Simulation summary

## MnFeCr4S8 (F-43m, no. 216), uniaxially strained by -3% along [110]
GGA-PBEsol results
remark: not the ground state; doubtful: the average over energy may be far from the value at the Fermi level itself, and can even change the other way
density of states within about 0.4 eV of the Fermi level: 0.536 states/eV per atom
spin polarisation near the Fermi level: -21.71 %

## HgS (P63mc), +1% uniaxial strain along [11-20]
GGA-PBEsol results
lattice constant a: 4.155 Å
lattice constant c: 33.89 Å
density: 7.565 g/cm³
mean distance to the nearest neighbour: 2.549 Å
shortest distance from Hg to its first shell of neighbours: 2.548 Å
longest distance from Hg to its first shell of neighbours: 2.555 Å
observed: unstrained HgS (phase not stated): density = 8.1 g/cm³ (given as specific gravity)

## Pt5NiGe2Si2 (Cm, no. 8)
DFT-LDA results
energy of formation: -0.55 eV per atom

## W2TiVO8 (Immm, no. 71), (001) biaxial strain, ε = -2.4%
GGA-PBE results
remark: not the ground state; doubtful
energy relative to the unstrained cell: 25.43 meV/atom

## WN (P63mc), at 8 GPa
GGA-PBEsol results
volume: 11.3 Å³ per atom
observed: WN (P-6m2) at ambient pressure: volume = 10.23 Å³/atom (diffraction)

## ordered InSe0.5S0.5 (P3m1, no. 156), 6 GPa
PBE+D3(BJ) results
lowest optical phonon at the zone centre (negative if imaginary): 31.50 cm⁻¹

## TiN
DFT-LDA results
volume: 9.1 Å³ per atom
observed: volume = 9.51 Å³/atom (diffraction)

## Ti3VNi2Al6 (P2/m, no. 10)
GGA-PBEsol results
mean distance from the V site to its 12 nearest neighbours: 2.743 Å

## ordered MgSn0.5Si0.5N2 (I-4, no. 82), uniaxially strained by -0.8% along [001]
GGA-PBE results
volume: 12.5 Å³ per atom

## TiNbCN (P4/mmm)
r2SCAN meta-GGA results
density of states within about 0.2 eV of the Fermi level: 0.376 states/eV per atom
mean Fermi velocity: 7.354 10⁵ m/s

## ordered Cs0.5Rb0.5F (P4/mmm, no. 123)
PET-MAD-S 1.6 (machine-learned potential) results
volume: 24.9 Å³ per atom

## CdSnAs2 (R3m, no. 160), fixed CdSnP2 cell
GGA-PBEsol results
density of states within about 0.2 eV of the Fermi level: 0.151 states/eV per atom
mean Fermi velocity: 4.663 10⁵ m/s